How well do first-principles methods describe K3Ag3Ta2Se8 (C2/c)?

Volume
- calculated, r2SCAN+rVV10: 29.54 Å³/atom
- expt.: 29.98 Å³/atom (diffraction)